{"compound": "BiRb3SbCl9", "space_group": "P3m1, No. 156", "method": "DFT (PBE)", "hole mass (harmonic mean over directions) [m_e]": 1.178}
{"compound": "Sc2YLaO6", "space_group": "Cm, No. 8", "system": "+2.25% strain along [100], no Poisson relaxation", "method": "DFT (PBEsol)", "hole mass (harmonic mean over directions) [m_e]": 2.243, "energy relative to the unstrained cell [meV/atom]": 3.529, "uniaxial stress, positive in tension [GPa]": 4.108}
{"compound": "Ir2RuSc3P3", "space_group": "Amm2, No. 38", "system": "-2% (010) biaxial strain", "method": "DFT (PBEsol)", "volume [Å³ per atom]": 14.4}
{"compound": "AlGa2AsSb2", "space_group": "P3m1, No. 156", "method": "SevenNet-l3i5 (machine-learned potential)", "energy of formation [eV per atom]": -0.20}
{"compound": "rutile GeO2", "system": "[100] axis strained uniaxially by +1%", "method": "DFT-LDA", "energy relative to the unstrained cell [meV/atom]": 0.446, "uniaxial stress, positive in tension [GPa]": 1.669}
{"compound": "ordered AlAs0.5Sb0.5", "space_group": "P-4m2, No. 115", "method": "SCAN", "remark": "doubtful: it includes the strain energy of another functional's geometry", "energy of formation [eV per atom]": -0.38}
{"compound": "MoW2Nb3", "space_group": "P3m1, No. 156", "method": "WC", "density of states within about 0.2 eV of the Fermi level [states/eV per atom]": 0.641}
{"compound": "hcp Li", "space_group": "P63/mmc", "method": "DFT (PBE)", "resistivity times mean free path, ρλ (along c) [10⁻¹⁶ Ω m²]": 9.533}
{"compound": "L12 PdFe3", "observed": "volume 13.91 Å³/atom (diffraction)", "method": "revPBE", "volume [Å³ per atom]": 13.3}
{"compound": "KCsS", "space_group": "F-43m, No. 216", "method": "PET-OMAD-S+D3(BJ) (machine-learned potential)", "bulk modulus [GPa]": 18}
{"compound": "FeLaS3", "space_group": "R3m, No. 160", "system": "external pressure of 3 GPa", "method": "DFT (PBE)", "lattice constant a [Å]": 6.433, "lattice constant c [Å]": 7.836, "density [g/cm³]": 5.160, "mean distance to the nearest neighbour [Å]": 2.371, "shortest distance from Fe to its first shell of neighbours [Å]": 2.196, "longest distance from Fe to its first shell of neighbours [Å]": 2.400}
{"compound": "GaAlCdTe4", "space_group": "I-4, No. 82", "method": "SevenNet-l3i5 (machine-learned potential)", "bulk modulus [GPa]": 24}
{"compound": "spinel Al2MgS4", "system": "+1% (001) biaxial strain", "method": "DFT (PBE)", "energy relative to the unstrained cell [meV/atom]": 0.959, "mean in-plane stress, positive in tension [GPa]": 0.789}
{"compound": "cubic PbCsBr3", "space_group": "Pm-3m, No. 221", "system": "[110] axis strained uniaxially by -3%", "method": "DFT (PBEsol)", "remark": "without LO-TO splitting", "top optical phonon [cm⁻¹]": 109}
{"compound": "Heusler InAu2Lu", "method": "DFT-LDA", "density of states within about 0.2 eV of the Fermi level [states/eV per atom]": 0.385, "mean Fermi velocity [10⁵ m/s]": 9.028}
{"compound": "VMoCo2Si2", "space_group": "P-4m2", "system": "at 4.5 GPa", "method": "DFT (PBE)", "change in volume [%]": -2.122}